Simulation summary

| compound | symmetry | experiment | functional | result |
|---|---|---|---|---|
| calcium fluoride | Fm-3m, cubic | shear modulus 44.4 GPa (fluorite), Young's modulus 110.7 GPa (273.1 K, Hill average of single-crystal constants), C11 165 GPa (fluorite, single crystal, 298 K), C12 47 GPa (single crystal, 298 K), C44 33.9 GPa (293 K) | PET-MAD-S 1.6 (machine-learned potential) | isotropic shear modulus μ (Hill approximation) 33.04 GPa; Hill-averaged Young's modulus 87.80 GPa; elastic stiffness coefficient c11 148.6 GPa; elastic stiffness coefficient c12 53.87 GPa; elastic stiffness coefficient c44 25.88 GPa |
| Mg5 S3 Se2 | I-4m2, tetragonal | - | PET-OMAD-S (machine-learned potential) | isotropic shear modulus μ (Hill approximation) 14.96 GPa; Hill-averaged Young's modulus 40.92 GPa; elastic stiffness coefficient c11 77.05 GPa; elastic stiffness coefficient c12 32.35 GPa; elastic stiffness coefficient c13 45.92 GPa; elastic stiffness coefficient c33 62.04 GPa |
| cubic perovskite calcium stannate | Pm-3m, cubic | CaSnO3 (Pnma): shear modulus 88 GPa (powder, ultrasonic interferometry) | optB88-vdW | isotropic shear modulus μ (Hill approximation) 85.36 GPa; Hill-averaged Young's modulus 212.7 GPa; elastic stiffness coefficient c11 278.6 GPa; elastic stiffness coefficient c12 70.08 GPa; elastic stiffness coefficient c44 74.66 GPa |
| ZrMoNi6 | Pmm2 | - | SevenNet-l3i5 (machine-learned potential) | isotropic shear modulus μ (Hill approximation) 42.42 GPa; Hill-averaged Young's modulus 118.3 GPa |